At the PBE+D3(BJ) level, ordered Sn0.5Ge0.5S0.5Se1.5 (space group Cm, no. 8) shows an avg. interlayer spacing of 5.875 Å.
According to LDA, a 2D sheet of ordered GeS0.5Se0.25Te0.25 (space group Pm, no. 6) (1-layer-thick film) (remark: doubtful) has an E_vac − E_CBM of 3.86 eV.
According to PBEsol+SOC, a 2D sheet of ZrCl2 (zirconium dichloride) has a theoretical VBM–CBM gap of 0.98 eV.
According to PBEsol, the (11-20) surface plane of Al3NP2 (space group P3m1, no. 156) (d_slab = 7.2 Å) has a nearest-neighbor distance averaged over all atoms of 2.090 Å, a vertical distance between the film's topmost and bottommost nuclei of 6.295 Å and a shortest interatomic distance of 1.814 Å.
Measurements on Ga0.25Al0.75N (alloy, P63mc) find a band gap of 5.2 eV (film, doped, 295 K, photoluminescence). At the PBE+D3 level, the point defect O_N (site 2 of 4) in ordered Ga0.25Al0.75N (space group P3m1, no. 156) (+3% biaxial strain in the (0001) plane, 1/16 doping) shows a theoretical largest E_g near the Fermi energy of 2.702 eV and a theoretical highest occupied to lowest unoccupied eigenvalue gap of 0.000 eV.
At the MACE-MPA-0 (machine-learned potential) level, PbSiGe2 (space group R3m) shows an incompressibility of 47 GPa.
In the lab, P4Sr3 (Fdd2) shows a volume of 25.90 Å³/atom (diffraction). According to PET-OMat-S (machine-learned potential), P4Sr3 (space group Fdd2, no. 43) has a volume per atom of 26.4 Å³ per atom.
According to revPBE, the point defect B_C (site 3 of 3) in C5Ta4Zr (space group R-3m, no. 166) (20% B-doped) has a density of states within about 0.4 eV of the Fermi energy of 0.297 states/eV per atom.
At the PBE level, the point defect Sb_Ta in a sheet of TaSe2 (tantalum diselenide) (25% Sb-doped) (remark: doubtful) shows a work function φ of 5.52 eV.
According to r²SCAN, a neutral O vacancy (site 1 of 2) in anhydrite (CaSO4) (space group Cmcm) (48-atom cell, from the pure elements) has an E_f of 3.23 eV.
At the PBEsol level, the (11-20) surface plane of ordered In0.5Ga0.5P (space group P3m1, no. 156) (d_slab = 6.0 Å) shows an ionization energy of 5.54 eV.
At the r²SCAN+D3(BJ)-ATM level, the point defect V_As^{0} (next to 2 Al and 2 In) in AlAs3GaIn (space group Cm, no. 8) (36 atoms/cell) shows a theoretical largest E_g near the Fermi energy of 0.476 eV and a theoretical highest occupied to lowest unoccupied eigenvalue gap of 0.000 eV.
According to PBEsol, the (110) surface plane of CsCl-type iron monoaluminide (d_slab = 4.0 Å) (remark: doubtful) has a magnetization M of 1.00 Bohr magnetons per atom.
At the PBEsol level, the (010) surface plane of Al2As3Ga4Sb3 (space group Cm, no. 8) (d_slab = 6.3 Å) shows a theoretical VBM–CBM gap of 0.00 eV.
At the WC level, BiSbSe2Te (space group R3m, no. 160) (remark: doubtful: the gap is so narrow that the bands may be inverted) shows a m_h* (harmonic average over directions) of 0.121 m0.
At the PW91 level, the (10-10) surface plane of AgO2Rh (space group P63/mmc, no. 194) (d_slab = 13.2 Å) (remark: doubtful: it includes the strain energy of another functional's geometry) shows a surface energy of 1.05 J m-2.
At the PBEsol level, the (10-10) surface plane of HfN3Ti2 (space group P-3m1, no. 164) (d_slab = 10.6 Å) shows a nearest-neighbor distance averaged over all atoms of 2.043 Å, a vertical distance between the film's topmost and bottommost nuclei of 9.381 Å and a shortest interatomic distance of 1.949 Å.
According to PBEsol, the (100) surface plane of AgFSeSr (space group P4/nmm, no. 129) (d_slab = 4.2 Å) has an E_vac − E_CBM of 3.42 eV.
At the LDA level, the point defect S_Te^{0} (9-fold site) in PdPtS2Te2 (space group Pm, no. 6) (24-atom cell, chemical potentials of the pure elements) (remark: doubtful: it includes the strain energy of another functional's geometry) shows an E_f of 0.15 eV.
According to PET-OMat-S (machine-learned potential), Ni3Sb2Sn2 (space group C2/m, no. 12) has a volume per atom of 18.4 Å³ per atom.
At the MACE-MPA-0 (machine-learned potential) level, L21 AlCrFe2 shows a formation energy from the elements of -0.17 eV atom⁻¹.
At the PBE level, costibite cobalt antimony sulfide shows a density of states within about 0.2 eV of the Fermi energy of 0.175 states/eV per atom.
When undoped ZnS (sphalerite, F-43m) is measured, the band gap is 3.6 eV. According to PBEsol, a neutral Zn vacancy in ZnS (space group P42/mnm) (32-atom cell) has a theoretical largest E_g near the Fermi energy of 2.237 eV and a theoretical highest occupied to lowest unoccupied eigenvalue gap of 0.000 eV.
Measurements on Cu (Fm-3m) find a = 3.615 Å (fcc, precise measurement). According to PBE, face-centered cubic copper (remark: doubtful: the k-mesh, or the interpolation on it, may be too coarse) has a cell length a of 3.643 Å.